First-principles data

Ba3GeO in Pnma, (100) surface, 3.8 Å film; r²SCAN (remark: doubtful: the gap is so narrow that the bands may be crossed or inverted); calculated band gap: 0.09 eV [measured: bulk Ba3GeO (orthorhombic inverse perovskite, Pnma): band gap = 0.58 eV (ceramic, 300 K, diffuse reflectance)]
AuSn4, (010) slab, around 12 angstroms thick, outermost tin swapped out for germanium; HSE06; work function: 4.30 eV
(001)-oriented Mg8Rh2Au surface in C2/m, 18.5 Å thick; r²SCAN; mean distance to the nearest neighbour: 2.679 Å; distance between the film's outermost nuclei: 17.95 Å; shortest distance between two atoms: 2.505 Å
Cr3Si (trichromium silicide) in Pm-3n; r²SCAN; energy of formation: -0.15 eV per atom [measured: formation enthalpy = -30 kcal/mol (298 K)]
(100)-oriented BaZn2Sb2 surface in P4/nmm, 10.1 Å thick; BEEF-vdW; work function: 3.78 eV
SrTe2 in I4/mcm; HSE06; calculated widest gap near the Fermi level: 0.973 eV; calculated gap between filled and empty levels: 0.973 eV
Y3AlO in Pm-3m; r2SCAN+D3(BJ)-ATM; density of states within about 0.4 eV of the Fermi level: 0.551 states/eV per atom
HfMo2N3 in P6322, (10-10) surface, 13.0 Å film; WC (remark: doubtful: the differences between the cells may be largely numerical noise or rounding); work function: 3.22 eV
V5S8 (pentavanadium octasulfide) in C2/m; r²SCAN; largest spin moment on one atom: 1.928 μB [measured: ordered moment = 1.5 μB (for V, neutron diffraction)]
YBO2Se in Cmc21, Cl incorporated on the O sublattice (Cl_O) (next to 2 B), 1 out of 12; r²SCAN; substitution energy: 6.61 eV
Ti2TaRu6Al3 in P-3m1, neutral Al vacancy (V_Al) (site 1 of 2), 36-atom host supercell; r²SCAN; mean outward shift of the defect site's first shell of neighbours: -0.033 Å; largest shift of a host atom: 0.043 Å
SrCaCl4 in Cmmm; GGA-PBEsol; volume: 30.2 Å³ per atom